Computed values

Compound; Space group; Case; Theory; Remark; Result; observed
Al2SrTe4; #97; -; r²SCAN; -; "mean electronic relative permittivity 6.414; long-wavelength refractive index (mean over directions) 2.533"; -
TiNb; Imma; -; HSE; -; "density of states within about 0.2 eV of the Fermi level 1.141 states/eV per atom; mean Fermi velocity 3.668 10⁵ m/s"; -
CdIrSr2; #8; -; GGA-PBEsol; -; "lattice constant a 7.942 Å; lattice constant b 4.584 Å; lattice constant c 7.975 Å; density 5.823 g/cm³; mean distance to the nearest neighbour 2.948 Å; β of the conventional cell 109.5 °"; -
brownmillerite Sr2In2O5; Ima2; +1% uniaxial strain along [001]; HSE; -; calculated band gap 2.34 eV; -
HNTi; #216; -; r²SCAN; without LO-TO splitting; top optical phonon 1132 cm-1; -
alpha-zinc diphosphide; #96; biaxial ε_∥ = +3%, (001) plane; r²SCAN; -; static permittivity 10.3; unstrained ZnP2 (P21/c): static permittivity 9.3 (along c)
CaTi2N3; Immm; -; GGA-PBEsol; without LO-TO splitting; top optical phonon 683 cm-1; -
Ag2Cu3Ta; #99; at 8 GPa; GGA-PBEsol; -; lowest optical phonon at the zone centre (negative if imaginary) 83.42 cm⁻¹; -
Cs2Mg3S8Zr2; #2; -; DFT-LDA; doubtful: it includes the strain energy of another functional's geometry; energy of formation -1.50 eV/atom; -
ordered In0.4Sc0.6N; #160; -; HSE; -; calculated smallest direct gap 2.448 eV; -
Co4N; Pm-3m; +1.6% biaxial strain in the (001) plane; rVV10; -; "density of states within about 0.2 eV of the Fermi level 1.381 states/eV per atom; spin polarisation near the Fermi level -80.75 %; largest spin moment on one atom 1.938 μB; energy relative to the unstrained cell 6.148 meV/atom; mean in-plane stress, positive in tension 5.944 GPa"; Co4N (Pm-3m): ordered moment 1.48 μB (film, for Co, 300 K, XMCD)
Co2HfIn; #225; -; GGA-PBEsol; -; "density of states within about 0.2 eV of the Fermi level 0.418 states/eV per atom; mean Fermi velocity 3.726 10⁵ m/s; spin polarisation near the Fermi level 63.98 %; largest spin moment on one atom 0.608 μB"; -
iron dioxide; #136; -; DFT-LDA; "not the ground state; doubtful"; volume 8.3 Å³/atom; FeO2 (P1): volume 14.21 Å³/atom (diffraction)
scandium digermanide; #63; biaxial ε_∥ = -1%, (001) plane; r²SCAN; -; calculated band gap 0.00 eV; unstrained ScGe2 (Cmcm): band gap 0 eV (a metal, no gap)
LiS4Zr2; #10; -; HSE; -; energy of formation -1.73 eV/atom; -
In3Mg3PdRh2; #189; -; HISS; -; calculated band gap 0.00 eV; -
BZO; #167; -; HSE; doubtful: two programs disagree under PBEsol; mean distance to the nearest neighbour 2.258 Å; -
Ba2O6SmZr; #12; -; GGA-PBEsol; -; "shear modulus (Hill average) 49.14 GPa; Young's modulus (Hill average) 131.1 GPa; largest spin moment on one atom 4.468 μB; Poisson's ratio (Hill average) 0.334; longitudinal speed of sound in a polycrystal 5.450 km/s; transverse speed of sound in a polycrystal 2.724 km/s"; -
Lu2S; P63mc; -; GGA-PBEsol; without LO-TO splitting; top optical phonon 304 cm-1; -
AuC2Na; #12; -; r²SCAN; -; "lattice constant a 5.271 Å; lattice constant b 5.271 Å; lattice constant c 5.201 Å; density 5.607 g/cm³; mean distance to the nearest neighbour 1.791 Å; mean distance from Na to its 8 nearest neighbours 2.707 Å"; -
Ba2LaO6Zr; #12; at 8 GPa; PET-MAD-S 1.6 (machine-learned potential); without LO-TO splitting; top optical phonon 695 cm-1; -
BaGeIr; #129; biaxial ε_∥ = +1.5%, (001) plane; r²SCAN; doubtful: it relaxed to a cell whose proportions differ from the given one's by over 8%; lowest optical phonon at the zone centre (negative if imaginary) 64.60 cm⁻¹; -
CGaMn3; #221; -; PET-OMat-S (machine-learned potential); -; volume 11.0 Å³/atom; volume 11.83 Å³/atom (diffraction)
V2CSn MAX phase; P63/mmc; -; GGA-PBEsol; without LO-TO splitting; top optical phonon 692 cm-1; -
ordered NbGa0.5Al1.5; #166; at 9 GPa; r2SCAN+SOC; -; density of states within about 0.2 eV of the Fermi level 0.511 states/eV per atom; -
Cu5Sr; #216; -; GGA-PBEsol; without LO-TO splitting; top optical phonon 268 cm-1; -
Mn6Mo2W; #69; -; GGA-PBEsol; -; volume 12.4 Å³/atom; -
CsTbS2; P63/mmc; -; GGA-PBEsol; -; energy of formation -1.88 eV/atom; -
AlInO3; P63/mmc; -; GGA-PBEsol; -; calculated smallest direct gap 1.669 eV; -
ordered RbIBr1.5Cl0.5; #160; -; SG4; -; bulk modulus 8 GPa; -
L12 scandium trialuminide; -; -; GGA-PBEsol; -; bulk modulus 92 GPa; bulk modulus 99 GPa (L1_2, 298 K)
zinc tantalate; #12; constrained to the CdTa2O6 lattice; HSE; -; calculated smallest direct gap 5.754 eV; unstrained ZnTa2O6 (Pbcn): band gap 4.36 eV